Within r2SCAN+rVV10, La3AlC (space group Pm-3m) (+1.2% shear strain between [110] and [001]) is found to have a mean density of states in a window of roughly ±0.2 eV centred on E_F of 0.613 states/eV per atom, an E(ε) − E(0) of 0.466 meV atom⁻¹ and a shearing stress of 0.444 GPa.
Within GGA-PBE, Sc3YAlN5 (space group R3m, no. 160) (remark: doubtful: the gap is so narrow that the bands may be crossed or inverted) is found to have a theoretical bandgap energy of 0.14 eV.
Within r²SCAN, CdZnSi2O6 (space group R3, no. 146) ((0001) biaxial strain, ε = +3%) is found to have a strain perpendicular to the (0001) plane of -1.785 %.
Within GGA-PBE, AuO2 (space group Fd-3m, no. 227) (remark: doubtful) is found to have a nearest-neighbor distance averaged over all atoms of 2.141 Å, a lattice parameter along the a axis of 9.365 Å and an average of the 6 shortest interatomic distances from the Au site of 2.141 Å.
KInTi2O6 (space group P4/mmm) (at 5 GPa) was studied in r²SCAN, where its lattice parameter along the a axis equals 3.865 Å, its lattice parameter c equals 7.537 Å, its mass per unit volume equals 5.099 g/cm3, its nearest-neighbor distance averaged over all atoms equals 2.054 Å and its average of the 6 shortest interatomic distances from the Ti site equals 1.926 Å.
Within rev-vdW-DF2, B2NAs (space group P-6m2, no. 187) (lattice parameters set to B2NP values) is found to have a theoretical minimum direct energy gap of 0.308 eV.
Within GGA-PBEsol, Na3MnCPO7 (space group P21/m) (+1% uniaxial strain along [001]) is found to have a volume per atom of 11.9 Å^3/atom. In the lab, unstrained Na3MnCPO7 (P21/m) shows a volume of 12.04 Å³/atom (diffraction).
LiIn (space group Pm-3m, no. 221) was studied in GGA-PBE, where its mass per unit volume equals 5.165 g/cm3, its nearest-neighbor distance averaged over all atoms equals 2.941 Å, its lattice parameter along the a axis equals 3.395 Å and its average of the 8 shortest interatomic distances from the Li site equals 2.941 Å. In the lab, LiIn (Fd-3m) shows a density of 5.158 g/cm³ (single crystal, 293 K).
Within DFT-LDA, In2Ga3P2As3 (space group Imm2) (-3% uniaxial strain along [001]) (remark: doubtful: the gap is so narrow that the bands may be inverted) is found to have an electron band mass of 0.02 m_0.
Ga2SeS (space group P-6m2) was studied in DFT-LDA (remark: doubtful: it includes the strain energy of another functional's geometry), where its E_f equals -0.62 eV/atom.
Within rev-vdW-DF2, MgZnF4 (space group I41/amd) (at 7.5 GPa) is found to have an electron band mass of 0.46 m_0.
Pb2ZrNbO6 (space group P4/mmm, no. 123) was studied in DFT-LDA, where its E_f equals -2.56 eV/atom.
In2AlGaAsSb3 (space group Amm2, no. 38) was studied in GGA-PBEsol, where its maximum first-shell In–neighbour separation r_max equals 2.795 Å.
VHf2NbO8 (space group Cmm2, no. 35) was studied in r²SCAN, where its volume per atom equals 11.8 Å^3/atom.
Bi3SbSeTe5 (space group Cm, no. 8) was studied in GGA-PBEsol, where its volume per atom equals 33.0 Å^3/atom.
V3Sb2 (space group R-3m, no. 166) ((0001) biaxial strain, ε = +1%) was studied in r²SCAN, where its mean density of states in a window of roughly ±0.2 eV centred on E_F equals 0.816 states/eV per atom, its E(ε) − E(0) equals 3.104 meV atom⁻¹ and its average in-plane normal stress (+ tensile, − compressive) equals 2.728 GPa.